Be2 O7 V2 (P$\bar{1}$) by r2SCAN+rVV10 -> bulk elastic modulus 126 GPa
Mg3Zn16AlO(OH)20F19 (P1), (110) surface by r2SCAN meta-GGA -> surface formation energy 0.71 J/m2
FeInGaO4 (P2/m) by r2SCAN+U -> maximum local magnetic moment 3.35 μ_B, magnetization 0.00 T, FM stabilisation energy against the most favourable competing order -42 meV per magnetic atom
MgNb2O6 (C2/c) by HSE06 hybrid DFT -> computed minimum direct energy gap 4.23 eV, ρ 4.44 g/cm^3, decomposition energy (negative if stable) 45 meV/atom [lab value: MgNb2O6 (Pbcn): optical gap = 4.2 eV (single crystal, 15 K, optical absorption edge); MgNb2O6 (magnocolumbite, Pbcn): density = 4.99 g/cm³]
Hf1 In1 S4 Y1 (Cmcm) by r2SCAN meta-GGA -> net magnetic moment μ 0.00 μB/atom
Li2Ga2TiGeO8 (P2221), (110) surface by r2SCAN meta-GGA -> surface formation energy 1.05 J/m2
K5 N5 O1 Ti3 (C2) by r2SCAN meta-GGA -> net magnetic moment μ 0.00 μB/atom
Ba1 Ca2 O6 Rb2 Th1 (C2/m) by HSEsol -> computed minimum direct energy gap 4.41 eV, ρ 5.76 g/cm^3, decomposition energy (negative if stable) 42 meV/atom
As4 Mo4 Nb1 (I4/m) by r2SCAN+rVV10 -> ρ 8.38 g/cm^3, decomposition energy (negative if stable) 6 meV/atom, cohesive energy 5.20 eV per atom, Fermi-level density of states 0.29 per eV per atom
Au1 Lu1 Mg2 O4 (P$\bar{3}$m1) by HSEsol -> computed electronic band gap 3.31 eV
Mg3 O4 V1 (Pm$\bar{3}$m) by r2SCAN+U -> computed electronic band gap 2.16 eV
Ca6 Pd2 Ru1 (P$\bar{6}$2m), (10$\bar{1}$0) slab by r2SCAN meta-GGA -> surface formation energy 0.59 J/m2